DFT results

We ran TPSSh on As1 In1 S2 [No. 160] and found that its average volume per atom is 22.8 Å^3/atom.

We ran MACE-MPA-0 (machine-learned potential) on Ga2 Ge1 Te1 [No. 43] (I$\bar{4}$2d configuration) and found that its average volume per atom is 27.3 Å^3/atom.

When the Ni-Ag compound NiAg$_{7}$ [No. 139] is calculated with HSE06, the average volume per atom is 16.7 Å^3/atom.

We ran TM on TaNbIr6 [P-6m2] (+1.5% biaxial strain in the (0001) plane) and found that its average volume per atom is 15.0 Å^3/atom.

When S4 Se2 Sn2 Zr1 [No. 12] (biaxial ε$_{∥}$ = +1.5%, (001) plane) is calculated with r²SCAN+D3(BJ), the average volume per atom is 24.5 Å^3/atom.

We ran rVV10 on C9H8ClNO3 [P-1] (at 1.5 GPa) and found that its average volume per atom is 9.6 Å^3/atom. Measurements on C9H8ClNO3 (P-1) at ambient pressure find a volume of 10.76 Å³/atom (120 K, diffraction).

We ran r²SCAN+D3(BJ) on Hf2S3Se [C2/m] and found that its average volume per atom is 23.5 Å^3/atom.

When C6F4I2 [P21/c] (at 2 GPa) is calculated with HSE06+D3, the average volume per atom is 16.0 Å^3/atom. When C6F4I2 (P21/c) at ambient pressure is measured, the volume is 17.39 Å³/atom (180 K, diffraction).

When the Zr-Co compound ZrCo$_{3}$ [No. 221] is calculated with EAM (force field), the average volume per atom is 13.4 Å^3/atom.

We ran r²SCAN+D3(BJ) on C1 O2 [No. 167] and found that its average volume per atom is 13.5 Å^3/atom. In experiments on C1 O2 (Pa-3), the volume is 14.82 Å³/atom (150 K, diffraction).

We ran PBEsol on Be2GeSiAs4 [I-4] and found that its average volume per atom is 19.3 Å^3/atom.

We ran MACE-MPA-0 (machine-learned potential) on gallium aluminum phosphide (GaAl$_{2}$P$_{3}$) [No. 156] (+0.8% strain applied along the [0001] axis) and found that its average volume per atom is 20.9 Å^3/atom.

We ran EAM (force field) on the Zr-W compound Zr$_{4}$W [No. 87] and found that its average volume per atom is 21.3 Å^3/atom.

When the Co-Al-Ga compound Co$_{6}$AlGa [No. 123] (biaxial ε$_{∥}$ = +1.5%, (110) plane) is calculated with CHGNet 0.3.0 (machine-learned potential) (remark: doubtful: it relaxed to a cell whose proportions differ from the given one's by over 8%), the average volume per atom is 11.6 Å^3/atom.

When purple plague (AuAl2) [Fm-3m] is calculated with MACE-MPA-0 (machine-learned potential), the average volume per atom is 18.5 Å^3/atom. In the lab, it shows a volume of 18.00 Å³/atom (diffraction).

We ran PET-OMat-S (machine-learned potential) on the Hf-Fe-Co-Zn compound Hf$_{8}$FeCoZn$_{2}$ [No. 139] and found that its average volume per atom is 18.7 Å^3/atom.